Simulation summary

Compound & Space group & System & expt. & Method & Remark & Result \\
\hline
RuCoNiAl$_6$ & P3m1 & - & - & DFT (PBEsol) & - & mean density of states in a window of roughly ±0.2 eV centred on E$_F$ 0.521 states/eV per atom \\
VSe$_2$ & P$\bar{3}$m1 & 2D slab, 4 layers & - & DFT-LDA & not the ground state & mean density of states in a window of roughly ±0.2 eV centred on E$_F$ 0.770 states/eV per atom; largest local spin magnetic moment μ$_{spin}$ 0.002 Bohr magnetons \\
C49 TiSi$_2$ & - & - & - & rSCAN & - & mean density of states in a window of roughly ±0.2 eV centred on E$_F$ 0.247 states/eV per atom \\
(110)-oriented Ti$_2$MnCo surface & P4/mmm & 4.2 Å film & - & DFT (PBEsol) & doubtful & mean density of states in a window of roughly ±0.2 eV centred on E$_F$ 1.474 states/eV per atom \\
TiTaC & - & (11$\bar{2}$0)-oriented slab, about 9 Å thick & - & DFT (PBE) & - & mean density of states in a window of roughly ±0.2 eV centred on E$_F$ 0.770 states/eV per atom \\
MoN & P63/mmc & (11-20) surface, 5.6 Å film & - & DFT-LDA & - & mean density of states in a window of roughly ±0.2 eV centred on E$_F$ 0.571 states/eV per atom \\
(100)-oriented LaFe$_2$AsN surface & Cmcm & 5.8 Å film & - & DFT (PBEsol) & doubtful & mean density of states in a window of roughly ±0.2 eV centred on E$_F$ 1.013 states/eV per atom \\
CoCu$_4$ & C2/m & - & - & DFT (PBE) & - & mean density of states in a window of roughly ±0.2 eV centred on E$_F$ 0.712 states/eV per atom; DOS spin polarization near E$_F$ -52.50 %; largest local spin magnetic moment μ$_{spin}$ 1.371 Bohr magnetons \\
(11$\bar{2}$0)-oriented eta-Hf$_3$N$_2$ surface & R$\bar{3}$m & 8.0 Å film & - & r2SCAN meta-GGA & - & mean density of states in a window of roughly ±0.2 eV centred on E$_F$ 0.552 states/eV per atom \\
Pt & - & (111)-oriented slab, about 14 Å thick & - & PW91 & - & mean density of states in a window of roughly ±0.2 eV centred on E$_F$ 1.850 states/eV per atom \\
Sn3Bi2 & P-3m1 & (0001) surface, 21.0 Å film & - & r2SCAN+SOC & doubtful: the k-mesh, or the interpolation on it, may be too coarse & mean density of states in a window of roughly ±0.2 eV centred on E$_F$ 0.541 states/eV per atom \\
Cu & - & (110)-oriented slab, about 10 Å thick, with Rh for the outermost Cu & - & DFT (PBEsol) & - & mean density of states in a window of roughly ±0.2 eV centred on E$_F$ 0.877 states/eV per atom \\
(100)-oriented TiNbO$_4$ surface & Cmmm & 13.2 Å film & - & DFT-LDA & - & mean density of states in a window of roughly ±0.2 eV centred on E$_F$ 0.488 states/eV per atom \\
Ga2CO & P3m1 & - & - & r2SCAN meta-GGA & - & mean density of states in a window of roughly ±0.2 eV centred on E$_F$ 0.111 states/eV per atom \\
IrRhAl2 & P4/mmm & (110) surface, 6.3 Å film & - & r2SCAN meta-GGA & - & mean density of states in a window of roughly ±0.2 eV centred on E$_F$ 0.447 states/eV per atom \\
PtCu$_4$ & - & (001)-oriented slab, about 13 Å thick ({110} on the underlying cubic axes), with Au for the outermost Cu & - & DFT (PBE) & - & mean density of states in a window of roughly ±0.2 eV centred on E$_F$ 0.430 states/eV per atom \\
CoNiGeSi & Pmn2$_1$ & - & - & DFT (PBE) & - & mean density of states in a window of roughly ±0.2 eV centred on E$_F$ 0.358 states/eV per atom \\
(11$\bar{2}$0)-oriented NaSn$_2$As$_2$ surface & R$\bar{3}$m & 8.1 Å film & - & DFT (PBE) & - & mean density of states in a window of roughly ±0.2 eV centred on E$_F$ 0.593 states/eV per atom \\
(100)-oriented LaCu$_2$Sn$_2$ surface & P4/nmm & 8.9 Å film & - & PBE+D3(BJ) & - & mean density of states in a window of roughly ±0.2 eV centred on E$_F$ 0.538 states/eV per atom \\
(110)-oriented GaSnTe$_2$ surface & P4/mmm & 15.2 Å film & - & rev-vdW-DF2 & - & mean density of states in a window of roughly ±0.2 eV centred on E$_F$ 0.506 states/eV per atom \\
(001)-oriented rutile-type IrO$_2$ surface & - & 4.8 Å film & - & DFT (PBE) & - & mean density of states in a window of roughly ±0.2 eV centred on E$_F$ 1.080 states/eV per atom \\
(001)-oriented IrPt$_4$ surface & I4/m & 7.9 Å film & - & DFT (PBE) & - & mean density of states in a window of roughly ±0.2 eV centred on E$_F$ 1.575 states/eV per atom \\
Co$_2$B & I4/mcm & - & ordered moment = 0.8 μB (tetragonal CuAl2-type, for Co) & revPBE & - & mean density of states in a window of roughly ±0.2 eV centred on E$_F$ 0.999 states/eV per atom; DOS spin polarization near E$_F$ -49.23 %; largest local spin magnetic moment μ$_{spin}$ 1.098 Bohr magnetons \\
IrCoNiSi$_6$ & I4mm & - & - & DFT (PBE) & - & mean density of states in a window of roughly ±0.2 eV centred on E$_F$ 0.283 states/eV per atom \\